Simulation summary

triclinic Ti₆Cr₂C₃N₅ [P1, #1] by r²SCAN -> lattice parameter along the a axis 3.004 Å, lattice parameter b 6.699 Å, lattice parameter c 7.921 Å
HfMoN2 [P-6m2] by r²SCAN -> lattice parameter along the a axis 2.947 Å, lattice parameter c 5.799 Å, density 11.51 g/cm^3, average nearest-neighbor distance 2.202 Å, minimum distance between any two atoms 2.167 Å
trigonal ordered CdS₀.₂₅Se₀.₇₅ [P3m1, #156] by HSE06 -> lattice parameter along the a axis 4.302 Å, lattice parameter c 28.05 Å
ZrTe2 [P63mc] by r2SCAN+D3(BJ) -> lattice parameter along the a axis 3.984 Å, lattice parameter c 13.74 Å, density 6.091 g/cm^3, average nearest-neighbor distance 2.903 Å, avg. interlayer spacing 6.871 Å [expt.: ZrTe2 (P-3m1): density 6.38 g/cm³]
hexagonal Pt₂B [P6₃/mmc, #194], Pd_Pt, on 1 of 16 sublattice sites by r²SCAN -> lattice parameter along the a axis 2.929 Å, lattice parameter c 10.31 Å, mean distance between the dopant and its 3 nearest neighbours 2.225 Å, relative variation of the volume per atom -0.177 %
ScRhAu2 [P4/mmm], Zr substituting for Sc, 1 in 8 by r²SCAN -> lattice parameter along the a axis 3.984 Å, lattice parameter c 4.194 Å, mean distance between the dopant and its 12 nearest neighbours 2.868 Å, relative variation of the volume per atom 0.630 %
tetragonal TiVGe [P4/nmm, #129] by r²SCAN -> lattice parameter along the a axis 3.572 Å, lattice parameter c 7.034 Å, density 6.343 g/cm^3, average nearest-neighbor distance 2.573 Å, minimum distance between any two atoms 2.526 Å
stishovite (SiO2) [P42/mnm], Na substituting for Si, 1 in 16 by r²SCAN -> lattice parameter along the a axis 4.226 Å, lattice parameter c 2.698 Å, mean distance between the dopant and its 6 nearest neighbours 2.032 Å, relative variation of the volume per atom 3.034 %
orthorhombic SrCu₂O₃ [Cmmm, #65], Bi_Cu, on 1 of 12 sublattice sites by r²SCAN -> lattice parameter along the a axis 3.958 Å, lattice parameter b 11.64 Å, lattice parameter c 3.526 Å, mean distance between the dopant and its 4 nearest neighbours 2.196 Å, relative variation of the volume per atom 2.532 %
tetragonal RuCoCu₂Al₄ [P4mm, #99] by r²SCAN -> lattice parameter along the a axis 2.964 Å, lattice parameter c 11.54 Å
Ba3NiO4 [R-3c], Rh substituting for Ni, 1 in 4 by r²SCAN -> lattice parameter along the a axis 7.858 Å, lattice parameter c 16.67 Å, mean distance between the dopant and its 3 nearest neighbours 1.926 Å, relative variation of the volume per atom 0.759 %
tetragonal ordered Hf₀.₈₇₅Ti₀.₁₂₅C [P4/mmm, #123] by r²SCAN -> lattice parameter along the a axis 4.611 Å, lattice parameter c 9.206 Å
rhombohedral YRh₄Ga₂Al [R-3m, #166] by r²SCAN -> lattice parameter along the a axis 4.334 Å, lattice parameter c 22.17 Å
trigonal ordered In₀.₈₇₅Ga₀.₁₂₅Te₀.₃₇₅Se₀.₆₂₅ [P3m1, #156], As_Se (site 2 of 5), on 1 of 15 sublattice sites by r2SCAN+D3(BJ) -> lattice parameter along the a axis 4.117 Å, lattice parameter c 33.99 Å, mean distance between the dopant and its 3 nearest neighbours 2.602 Å, relative variation of the volume per atom -0.425 %
trigonal NbS [P3m1, #156], Re_Nb, on 1 of 18 sublattice sites by r²SCAN -> lattice parameter along the a axis 3.293 Å, lattice parameter c 3.321 Å, mean distance between the dopant and its 6 nearest neighbours 2.548 Å, relative variation of the volume per atom -0.168 %
monoclinic Ca₂La₂Ir [P2/m, #10], Rh_Ir, on 1 of 6 sublattice sites by r²SCAN -> lattice parameter along the a axis 5.605 Å, lattice parameter b 5.606 Å, lattice parameter c 5.890 Å, mean distance between the dopant and its 6 nearest neighbours 2.855 Å, relative variation of the volume per atom -0.081 %
tetragonal ordered Mg₀.₅Hg₀.₅SnP₂ [I-4, #82], Pb_Sn (site 2 of 2), on 1 of 8 sublattice sites by r²SCAN -> lattice parameter along the a axis 5.925 Å, lattice parameter c 11.57 Å, mean distance between the dopant and its 4 nearest neighbours 2.607 Å, relative variation of the volume per atom 0.735 %
rhombohedral Li₅Tl₂ [R-3m, #166] by r²SCAN -> lattice parameter along the a axis 4.666 Å, lattice parameter c 20.36 Å [expt.: a = 4.716, c = 20.399 Å (diffraction)]
monoclinic Pb₃Zn₂S₅ [C2/m, #12] by HSE06 -> lattice parameter along the a axis 15.72 Å, lattice parameter b 4.141 Å, lattice parameter c 10.23 Å, density 5.936 g/cm^3, average nearest-neighbor distance 2.458 Å, β (conventional cell) 130.0 deg
monoclinic ZnN₆ [C2, #5] by r²SCAN -> lattice parameter along the a axis 10.93 Å, lattice parameter b 5.610 Å, lattice parameter c 7.172 Å, density 2.542 g/cm^3, average nearest-neighbor distance 1.285 Å, β (conventional cell) 117.4 deg
cubic AgBC₄N₄ [P-43m, #215], Sc_Ag, on 1 of 4 sublattice sites by HSE06 -> lattice parameter along the a axis 5.753 Å, mean distance between the dopant and its 4 nearest neighbours 2.158 Å, relative variation of the volume per atom -1.709 %
ZrTiVN3 [P3m1], C substituting for N (next to 3 V and 3 Zr), 16.7% C by r²SCAN -> lattice parameter along the a axis 3.078 Å, lattice parameter c 7.448 Å, mean distance between the dopant and its 6 nearest neighbours 2.163 Å, relative variation of the volume per atom 1.079 %
HfZrCTe [P63mc], P substituting for Te, 1 in 8 by r²SCAN -> lattice parameter along the a axis 3.526 Å, lattice parameter c 13.05 Å, mean distance between the dopant and its 6 nearest neighbours 2.809 Å, relative variation of the volume per atom -1.779 %
ZrCu5 [P6/mmm] by r²SCAN -> lattice parameter along the a axis 4.818 Å, lattice parameter c 4.071 Å
cubic MgZrRhZn [F-43m, #216] by r²SCAN -> lattice parameter along the a axis 6.457 Å, density 7.003 g/cm^3, average nearest-neighbor distance 2.796 Å, minimum distance between any two atoms 2.796 Å
orthorhombic BaTiO₃ [Amm2, #38], Zr_Ti, 8.33% Zr doping by HSE06 -> lattice parameter along the a axis 3.966 Å, lattice parameter b 5.723 Å, lattice parameter c 5.757 Å, mean distance between the dopant and its 6 nearest neighbours 2.094 Å, relative variation of the volume per atom 0.964 %
tetragonal Li₄UO₅ [I4/m, #87], P_O (next to 5 Li and 1 U), on 1 of 20 sublattice sites by PBEsol -> lattice parameter along the a axis 6.860 Å, lattice parameter c 4.405 Å, mean distance between the dopant and its 6 nearest neighbours 2.441 Å, relative variation of the volume per atom 5.214 %
rhombohedral Co₃PdNi [R3m, #160] by PBEsol -> lattice parameter along the a axis 2.542 Å, lattice parameter c 30.61 Å, density 9.942 g/cm^3, average nearest-neighbor distance 2.450 Å, minimum distance between any two atoms 2.424 Å
NiAs-type MgTe [P63/mmc] by HSE06 -> lattice parameter along the a axis 4.196 Å, lattice parameter c 6.830 Å
NbW3Se6Te2 [Pm], Mo substituting for W (site 1 of 3), 1 in 6 by r2SCAN+rVV10 -> lattice parameter along the a axis 5.886 Å, lattice parameter b 3.404 Å, lattice parameter c 13.36 Å, mean distance between the dopant and its 6 nearest neighbours 2.578 Å, relative variation of the volume per atom 0.035 %
orthorhombic Fe₅Pt₃ [Cmmm, #65], Ga_Pt (next to 8 Fe and 4 Pt), on 1 of 12 sublattice sites by r²SCAN -> lattice parameter along the a axis 7.268 Å, lattice parameter b 7.733 Å, lattice parameter c 3.841 Å, mean distance between the dopant and its 12 nearest neighbours 2.667 Å, relative variation of the volume per atom -0.536 %
KTlO2 [R-3m], In substituting for Tl, 1 in 13 by r²SCAN -> lattice parameter along the a axis 3.438 Å, lattice parameter c 18.31 Å, mean distance between the dopant and its 6 nearest neighbours 2.235 Å, relative variation of the volume per atom -0.611 %